Simulation summary

Calculations on wurtzite CdSe (space group P63mc) (+1.2% uniaxial strain along [1-100]) with PBEsol yield a theoretical smallest direct gap of 0.509 eV. In experiments on unstrained CdSe (P63mc), the band gap is 1.7 eV (300 K). With revTPSS, we obtain for calcium metatantalate (space group P4/mmm) (at the lattice parameters of SrTa2O6) a theoretical smallest direct gap of 2.756 eV. With LDA, we obtain for Rb2S4SeTe (space group P1) (ε = +2.4% along [001], all other strain components zero) a theoretical smallest direct gap of 1.185 eV. With HSE06+D3, we obtain for octafluoronaphthalene (C10F8) (under 1 GPa pressure) a theoretical smallest direct gap of 4.040 eV. With r2SCAN, we obtain for Ag2S2Sr (space group I41/amd) (uniaxial strain ε = +1.5% along [100]) a theoretical smallest direct gap of 2.480 eV. Calculations on Ca2AsI (space group P3m1) (+1.12% shear strain between [0001] and [1-100]) with r2SCAN yield a theoretical smallest direct gap of 2.498 eV. With HSE06, we obtain for Pb4S3SnTe2 (space group R3m) a theoretical smallest direct gap of 0.745 eV. Calculations on CuF2LiPb2S2 (space group P-4m2) (under biaxial strain of -1.2% in the (001) plane) with WC yield a theoretical smallest direct gap of 1.296 eV. With GW (G0W0@HSE06), we obtain for Cd5HgSTe5 (space group Pmm2) a theoretical smallest direct gap of 1.306 eV and a median energy of the optical transitions of 5.116 eV. Calculations on rh-indium oxide (+6.75% [1-100]/[11-20] shear strain) with DD-RSH-CAM yield a theoretical smallest direct gap of 3.477 eV. When unstrained In2O3 (cubic bixbyite, Ia-3) is measured, the band gap is 2.9 eV. With HSE06, we obtain for GeIrV (space group P-42m) (remark: doubtful) a theoretical smallest direct gap of 0.702 eV. Calculations on CoYZn4 (space group F-43m) with HSE06 yield a theoretical smallest direct gap of 0.863 eV and a median energy of the optical transitions of 2.017 eV. Calculations on double perovskite Ba2MgWO6 (space group Fm-3m) with DD-RSH-CAM yield a theoretical smallest direct gap of 5.370 eV. With HSE06+D3(BJ), we obtain for As4MgO8 (space group P-1) a theoretical smallest direct gap of 2.886 eV. Calculations on CCa2O4 (space group Pnma) (at the lattice parameters of Ca2SiO4) with HSE06 yield a theoretical smallest direct gap of 5.029 eV. Calculations on scandium(III) sulfide (space group Fddd) (uniaxial strain ε = +1.6% along [001]) with LDA yield a theoretical smallest direct gap of 0.875 eV. As measured, unstrained Sc2S3 (Fddd) has a band gap of 2.78 eV. Calculations on C10H12N2O8S2 (space group P-1) (under biaxial strain of +2% in the (001) plane) with r2SCANh yield a theoretical smallest direct gap of 4.753 eV. Calculations on Mg2PbTe4Zn (space group Cm) (at the lattice parameters of Mg2CdZnTe4) with DSH yield a theoretical smallest direct gap of 1.958 eV. With revPBE0, we obtain for C14H10N4 (space group P-1) a theoretical smallest direct gap of 4.323 eV. Calculations on S2SeZn3 (space group P-4m2) with PBEsol yield a theoretical smallest direct gap of 1.651 eV. With DD-r2SCANH, we obtain for As2Ba3BiNa3 (space group P-62m) (under 1.5 GPa pressure) a theoretical smallest direct gap of 1.591 eV. With PBEsol, we obtain for tungsten trioxide (space group P21/c) a theoretical smallest direct gap of 1.648 eV. As measured, WO3 (monoclinic, P21/c) has a band gap of 2.8 eV. With r2SCANh, we obtain for Cl6Cs2LiSb (space group Fm-3m) a theoretical smallest direct gap of 4.209 eV. With HSE06, we obtain for CdCu2GeTe4 (space group I-4) (under biaxial strain of -1.5% in the (001) plane) a theoretical smallest direct gap of 0.524 eV.